{"compound": "Mg4TeO7", "space_group": "No. 216", "system": "-3.6% biaxial strain in the (001) plane, other dimensions held", "method": "GGA-PBEsol", "electron effective mass [m_0]": 0.31}
{"compound": "rock-salt muriate of potash", "space_group": "No. 225", "system": "-2.4% biaxial strain in the (001) plane", "method": "GGA-PBEsol", "volume per atom [A^3/atom]": 29, "lab value": "unstrained KCl (Fm-3m): volume = 31.15 Å³/atom (diffraction)"}
{"compound": "AlB4N5", "space_group": "No. 160", "method": "SevenNet-0 (machine-learned potential)", "incompressibility [GPa]": 352}
{"compound": "4H diamond (C)", "space_group": "P63/mmc", "method": "GW (G₀W₀@PBE)", "calculated lowest direct bandgap [eV]": 7.029, "lab value": "C (diamond, Fd-3m): smallest direct gap = 7.3 eV (Γ25'v to Γ15c)"}
{"compound": "In8Sb7As", "space_group": "R3", "method": "PET-OMat-S (machine-learned potential)", "ΔH_f [eV per atom]": 0.0}
{"compound": "ordered In0.8Al0.2As", "space_group": "No. 119", "system": "-2.4% uniaxial strain along [100]", "method": "r²SCAN", "volume per atom [A^3/atom]": 27}
{"compound": "Fe3CoPtNi", "space_group": "No. 99", "system": "+0.5% biaxial strain in the (001) plane", "method": "revPBE", "net spin moment [μB per atom]": 1.8}
{"compound": "TaNb2CN2", "space_group": "No. 44", "system": "-1.5% biaxial strain in the (001) plane", "method": "GGA-PBEsol", "volume per atom [A^3/atom]": 11}
{"compound": "Y2Ni8GaAl", "space_group": "No. 65", "method": "GGA-PBEsol", "lattice parameter a [angstrom]": 4.931, "cell length b [angstrom]": 8.352, "c [angstrom]": 7.931, "crystal density [g/cm^3]": 7.565, "nearest-neighbor distance averaged over all atoms [angstrom]": 2.481}
{"compound": "ordered CoGe0.25Si0.75", "space_group": "No. 146", "system": "+0.5% uniaxial strain along [0001]", "method": "GFN1-xTB (tight binding)", "E_strained − E_unstrained [meV atom⁻¹]": 0.126, "σ (uniaxial, tension positive) [GPa]": 0.767}
{"compound": "γ-gallium monoselenide", "space_group": "No. 160", "system": "-2% biaxial strain in the (0001) plane", "method": "optB88-vdW", "electron effective mass [m_0]": 0.11, "lab value": "unstrained GaSe (phase not stated): electron mass = 0.5 m_e (in the basal plane)"}
{"compound": "AlSb", "space_group": "F-43m", "method": "GGA-PBE", "lattice parameter a [angstrom]": 6.218, "crystal density [g/cm^3]": 4.109, "nearest-neighbor distance averaged over all atoms [angstrom]": 2.693, "lab value": "a = 6.136 Å (sphalerite, 298 K), density = 4.18 g/cm³ (solid at its melting point)"}
{"compound": "WMo", "space_group": "Cmmm", "method": "r²SCAN", "average DOS within approximately ±0.2 eV of the Fermi level [states/eV per atom]": 0.486}
{"compound": "Ta2O5 (ditantalum pentoxide)", "space_group": "No. 65", "system": "-1% biaxial strain in the (100) plane", "method": "GGA-PBEsol", "volume per atom [A^3/atom]": 14, "lab value": "unstrained Ta2O5 (Pmmm): volume = 12.73 Å³/atom (diffraction)"}
{"compound": "TiZr2VSi4", "space_group": "No. 25", "method": "LDA (VWN)", "average DOS within approximately ±0.2 eV of the Fermi level [states/eV per atom]": 0.588}
{"compound": "CuMn2SbSe4", "space_group": "No. 8", "method": "GGA-PBEsol", "ΔH_f [eV per atom]": -0.2}
{"compound": "MnFeGe2", "space_group": "No. 191", "system": "+1% biaxial strain in the (0001) plane", "method": "PET-OMat-S (machine-learned potential)", "volume per atom [A^3/atom]": 15}
{"compound": "ordered Sn0.5Ge0.5Te", "space_group": "No. 31", "method": "rVV10", "lattice parameter a [angstrom]": 4.399, "cell length b [angstrom]": 12.26, "c [angstrom]": 4.747, "crystal density [g/cm^3]": 5.794, "nearest-neighbor distance averaged over all atoms [angstrom]": 2.912, "shortest bond length from Te to its first coordination sphere [angstrom]": 2.807}
{"compound": "Se (elemental selenium)", "space_group": "No. 152", "system": "-1.5% biaxial strain in the (0001) plane", "method": "r2SCAN+D3(BJ)", "calculated lowest direct bandgap [eV]": 1.081, "lab value": "unstrained Se (P3221): smallest direct gap = 1.95 eV (at an unstated temperature)"}
{"compound": "CoAg2Cu", "space_group": "No. 10", "system": "-1.6% biaxial strain in the (010) plane", "method": "GGA-PBEsol", "net spin moment [μB per atom]": 0.4}
{"compound": "Nb3Mo3C2N4", "space_group": "No. 164", "method": "PET-MAD-S 1.6 (machine-learned potential)", "arithmetic mean of the Voigt and Reuss shear moduli [GPa]": 159.7, "Young's modulus (Voigt–Reuss–Hill average) [GPa]": 402.2, "elastic stiffness coefficient c11 [GPa]": 413.7, "elastic stiffness coefficient c12 [GPa]": 165.9, "elastic stiffness coefficient c13 [GPa]": 208.2, "elastic stiffness coefficient c33 [GPa]": 558.7}
{"compound": "SnSi2", "space_group": "P6/mmm", "method": "GGA-PBEsol", "average DOS within approximately ±0.2 eV of the Fermi level [states/eV per atom]": 0.549, "average v_F [10⁵ m/s]": 10.99, "ΔE (vs. Cm phase) [meV atom⁻¹]": 214.6}
{"compound": "ZrMoP", "space_group": "No. 189", "system": "+1.6% biaxial strain in the (0001) plane", "method": "rSCAN", "electronic density of states at the Fermi level N(E_F) [states/eV per atom]": 0.384}
{"compound": "CaSe (calcium monoselenide)", "space_group": "No. 225", "system": "on the lattice of PbSe", "method": "rev-vdW-DF2", "calculated energy gap [eV]": 2.3, "lab value": "unstrained CaSe (Fm-3m): band gap = 3.85 eV"}
{"compound": "WNiSi", "space_group": "Amm2", "system": "at 12 GPa", "method": "GGA-PBEsol", "average DOS within approximately ±0.4 eV of the Fermi level [states/eV per atom]": 0.569}
{"compound": "ordered Mg0.5Zn0.5O", "space_group": "No. 99", "system": "+1.5% uniaxial strain along [001], other dimensions held", "method": "PET-OMAD-S (machine-learned potential)", "E_strained − E_unstrained [meV atom⁻¹]": 1.694, "σ (uniaxial, tension positive) [GPa]": 3.650}
{"compound": "Ga5AlN6", "space_group": "No. 156", "system": "-1.5% biaxial strain in the (0001) plane", "method": "r²SCAN", "electron effective mass [m_0]": 0.22}
{"compound": "ScInN2", "space_group": "P4/mmm", "method": "RPBE", "electron effective mass [m_0]": 0.09}
{"compound": "Pb2Sc2Se5", "space_group": "P-3m1", "method": "rev-vdW-DF2", "crystal density [g/cm^3]": 6.275, "nearest-neighbor distance averaged over all atoms [angstrom]": 2.826, "lattice parameter a [angstrom]": 4.051, "c [angstrom]": 16.74, "avg. NN distance at the Sc site (6 neighbors) [angstrom]": 2.768}
{"compound": "InBSb2", "space_group": "No. 160", "method": "r²SCAN", "lattice parameter a [angstrom]": 4.144, "c [angstrom]": 21.20, "crystal density [g/cm^3]": 5.832, "nearest-neighbor distance averaged over all atoms [angstrom]": 2.441, "shortest bond length from In to its first coordination sphere [angstrom]": 2.722, "largest In–ligand distance in the first coordination shell [angstrom]": 2.811}
{"compound": "MgZnHf2O6", "space_group": "No. 146", "method": "PET-OMat-S+D3(BJ) (machine-learned potential)", "volume per atom [A^3/atom]": 12}
{"compound": "ordered Ge1.5Si1.5N4", "space_group": "No. 6", "method": "HSE06@PBE", "calculated lowest direct bandgap [eV]": 4.678}